Comparing methods with experiment: lattice constant a

Sr2MgReO6 (I4/m). Calculations give 5.56 Å with DFT-r2SCAN. Experiment gives 5.578 Å (tetragonal ordered double perovskite, 300 K, synchrotron powder x-ray diffraction).

YPd2Al (P63/mmc). Calculations give 4.348 Å with DFT-r2SCAN. Experiment gives 4.339 Å (single crystal, single-crystal X-ray diffraction).

C11b Cr2Al (I4/mmm). Calculations give 2.929 Å with DFT-r2SCAN, 2.957 Å with DFT-PBE and 2.923 Å with DFT-PBEsol. In the lab it is 3.001 Å (MoSi2 type), 3.01 Å (MoSi2 type) and 2.998 Å (tetragonal).

Y2Fe14B (P42/mnm). Calculations give 8.73 Å with DFT-r2SCAN, 8.713 Å with DFT-PBE, 8.865 Å with DFT-HSE06, 8.248 Å with DFT (LDA) and 8.849 Å with PBE0. Measurements give 8.758 Å (diffraction) and 8.77 Å (tetragonal R2Fe14B).